compound & symmetry & lab value & method & incompressibility [GPa] \\
\hline
MgNiSnO4 & Imma & - & r2SCAN meta-GGA & 159 \\
KNa$_{4}$Cl$_{5}$ & C2/m & - & r2SCAN+rVV10 & 27 \\
monoclinic LiYO$_{2}$ & P2$_{1}$/c & - & r2SCAN meta-GGA & 112 \\
YMoN3 & Pna21 & - & r2SCAN meta-GGA & 168 \\
PaV$_{3}$O$_{6}$ & R3 & - & r2SCAN+rVV10 & 171 \\
chalcopyrite ZnSiP2 & I-42d & bulk modulus = 97.5 GPa (powder) & r2SCAN meta-GGA & 94 \\
LiBeN & P2$_{1}$/c & - & r2SCAN meta-GGA & 99 \\
Mg$_{2}$Ni$_{2}$H$_{5}$ & P4/mmm & - & r2SCAN meta-GGA & 107 \\